r²SCAN run on monoclinic nickel iridium oxide (NiIr3O6) (P2/m) finished: largest atomic moment = 1.57 μB, magnetisation = 0.17 T, size of the spin polarisation at Fermi level = 50 %, lead of parallel spins over the best other order = 12 meV per magnetic atom
r²SCAN run on hexagonal Co-Rh compound Co3Rh (P-6m2) finished: largest atomic moment = 2.04 μB, magnetisation = 1.54 T, size of the spin polarisation at Fermi level = 59 %, lead of parallel spins over the best other order = 30 meV per magnetic atom
r²SCAN run on tetragonal erbium titanium silicide (ErTiSi) (P4/nmm) (remark: 4f moments left out) finished: largest atomic moment = 0.67 μB, magnetisation = 0.09 T, size of the spin polarisation at Fermi level = 29 %, lead of parallel spins over the best other order = 27 meV per magnetic atom [expt.: ordered moment = 8.4 μB (for Er, give or take 0.5, at 2 K, by neutron diffraction, on a powder)]
r²SCAN run on cubic Fe-Al compound Fe5Al3 (Im-3m) finished: largest atomic moment = 2.77 μB, magnetisation = 1.41 T, size of the spin polarisation at Fermi level = 50 %, lead of parallel spins over the best other order = 23 meV per magnetic atom
r2SCAN+U run on triclinic Sr16V7SiO32 (P-1) finished: largest atomic moment = 0.78 μB, magnetisation = 0.00 T, lead of parallel spins over the best other order = -9 meV per magnetic atom
r²SCAN run on rhombohedral Co(ClO4)2 (R-3) (remark: the magnetic order is undecided) finished: largest atomic moment = 2.60 μB, magnetisation = 0.24 T, lead of parallel spins over the best other order = 0.0 meV per magnetic atom
r2SCAN+rVV10 run on tetragonal magnesium iron iridium boride (Mg2FeIr5B2) (P4/mbm) finished: largest atomic moment = 3.25 μB, magnetisation = 0.00 T, size of the spin polarisation at Fermi level = 0.00 %, lead of parallel spins over the best other order = -27 meV per magnetic atom
vdW-DF-cx run on 1T-CrTe2 (P-3m1) (remark: the magnetic order is undecided) finished: largest atomic moment = 2.65 μB, magnetisation = 0.38 T, size of the spin polarisation at Fermi level = 48 %, lead of parallel spins over the best other order = 4 meV per magnetic atom [expt.: saturation moment per atom = 0.5667 μB]
r2SCANh run on triclinic barium molybdenum phosphide (Ba15MoP48) (P1) (remark: the magnetic order is undecided) finished: largest atomic moment = 1.28 μB, magnetisation = 0.01 T
r²SCAN run on tetragonal Hf-Co-Au compound Hf3Co2Au3 (P4/mmm) finished: largest atomic moment = 1.63 μB, magnetisation = 0.18 T, size of the spin polarisation at Fermi level = 33 %, lead of parallel spins over the best other order = 21 meV per magnetic atom
r²SCAN run on Mn2Sn (C2/m) finished: largest atomic moment = 3.90 μB, magnetisation = 0.00 T, size of the spin polarisation at Fermi level = 0.00 % [expt.: Mn2Sn (P63/mmc): saturation magnetisation = 0.59 T (at liquid air temperature)]
r²SCAN run on orthorhombic Pd-Pt compound PdPt4 (Immm) (remark: the magnetic order is undecided) finished: largest atomic moment = 0.32 μB, magnetisation = 0.21 T, size of the spin polarisation at Fermi level = 18 %, lead of parallel spins over the best other order = 2 meV per magnetic atom
r²SCAN run on cubic titanium iron cobalt silicide (TiFeCoSi) (F-43m) finished: largest atomic moment = 1.18 μB, magnetisation = 0.00 T, size of the spin polarisation at Fermi level = 0.00 %, lead of parallel spins over the best other order = -32 meV per magnetic atom [expt.: saturation moment per atom = 0.3108 μB (magnetometry)]
r²SCAN run on tetragonal Ni-Cu compound Ni2Cu (I4/mmm) finished: largest atomic moment = 0.72 μB, magnetisation = 0.00 T, size of the spin polarisation at Fermi level = 0.00 %, lead of parallel spins over the best other order = -6 meV per magnetic atom
r2SCAN0 run on Cs24Pr7TiO24 (Cm) (remark: 4f moments left out; the magnetic order is undecided) finished: largest atomic moment = 0.03 μB, magnetisation = 0.01 T
r2SCAN+rVV10 run on trigonal MnGe2I6 (P-31m) finished: largest atomic moment = 4.54 μB, magnetisation = 0.00 T, lead of parallel spins over the best other order = -1 meV per magnetic atom
r²SCAN run on Bi2CuO4 (P4/ncc) finished: largest atomic moment = 0.62 μB, magnetisation = 0.00 T, lead of parallel spins over the best other order = -11 meV per magnetic atom [expt.: ordered moment = 0.63 μB (for Cu, very low temperature)]
r2SCAN+rVV10 run on Sc3MoN4 (P2/c) finished: largest atomic moment = 0.89 μB, magnetisation = 0.00 T, lead of parallel spins over the best other order = -97 meV per magnetic atom
r2SCAN0 run on CrZr15O32 (P1) (remark: the magnetic order is undecided) finished: largest atomic moment = 1.87 μB, magnetisation = 0.04 T
r²SCAN run on Sc2C (P-3m1) finished: largest atomic moment = 0.10 μB, magnetisation = 0.00 T, size of the spin polarisation at Fermi level = 0.00 %, lead of parallel spins over the best other order = -26 meV per magnetic atom
r²SCAN run on monoclinic Mg-Mn-Co-Al compound MgMn9Co8Al18 (C2/m) finished: largest atomic moment = 3.07 μB, magnetisation = 0.59 T, size of the spin polarisation at Fermi level = 21 %, lead of parallel spins over the best other order = 33 meV per magnetic atom
r2SCANh run on triclinic yttrium magnesium niobium oxide (Y7MgNb8O32) (P1) finished: largest atomic moment = 0.64 μB, magnetisation = 0.02 T
HSE run on pyroxene SrCoGe2O6 finished: largest atomic moment = 2.65 μB, magnetisation = 0.00 T, lead of parallel spins over the best other order = -3 meV per magnetic atom
r2SCAN+rVV10 run on orthorhombic CrAsO4 (Pnma) finished: largest atomic moment = 2.37 μB, magnetisation = 0.00 T, lead of parallel spins over the best other order = -2 meV per magnetic atom
r2SCAN+rVV10 run on orthorhombic GdAsTe (Pnma) finished: largest atomic moment = 7.05 μB, magnetisation = 0.00 T, lead of parallel spins over the best other order = -6 meV per magnetic atom
r²SCAN run on V4W3Al (R3m) finished: largest atomic moment = 0.93 μB, magnetisation = 0.00 T, size of the spin polarisation at Fermi level = 1 %, lead of parallel spins over the best other order = -8 meV per magnetic atom
r2SCANh run on orthorhombic Ga15Mo8AsO48 (Fmm2) (remark: the magnetic order is undecided) finished: largest atomic moment = 0.51 μB, magnetisation = 0.00 T
r²SCAN run on Ba4Ir3O10 (P21/c) (remark: the magnetic order is undecided) finished: largest atomic moment = 0.20 μB, magnetisation = 0.05 T, size of the spin polarisation at Fermi level = 94 %, lead of parallel spins over the best other order = -1 meV per magnetic atom
r²SCAN run on triclinic La-Ga compound La13Ga2 (P-1) (remark: the magnetic order is undecided) finished: largest atomic moment = 0.12 μB, magnetisation = 0.01 T, size of the spin polarisation at Fermi level = 4 %
r²SCAN run on cubic Pu-Rh compound PuRh3 (Pm-3m) finished: largest atomic moment = 4.03 μB, magnetisation = 0.00 T, size of the spin polarisation at Fermi level = 0.00 %, lead of parallel spins over the best other order = -10 meV per magnetic atom
r²SCAN run on tetragonal aluminum ruthenium oxide (Al2RuO6) (P42/mnm) finished: largest atomic moment = 1.14 μB, magnetisation = 0.27 T, size of the spin polarisation at Fermi level = 99 %, lead of parallel spins over the best other order = 23 meV per magnetic atom
r2SCAN+rVV10 run on monoclinic vanadium antimonide (V3Sb4) (C2/m) finished: largest atomic moment = 2.03 μB, magnetisation = 0.00 T, size of the spin polarisation at Fermi level = 0.00 %